Calculated properties

crystal; space group; case; theory; remark; highest phonon wavenumber at q = 0 (without LO–TO splitting) [cm-1]; experiment
wurtzite GaP; No. 186; (11-20)-plane biaxial strain: +0.5%; DFT (PBEsol); without LO-TO splitting; 362; unstrained GaP (F-43m): highest zone-centre phonon = 364.8 cm⁻¹ (far-infrared ellipsometry)